PBE run on Fe6NbGe6 (P6/mmm, #191) finished: V/N = 13.6 Å³/atom; vs experimental value: volume = 13.40 Å³/atom (diffraction)
DD-r2SCANH with spin-orbit coupling run on Rb2Pt3Se4 (Fmmm) finished: calculated VBM–CBM gap = 2.21 eV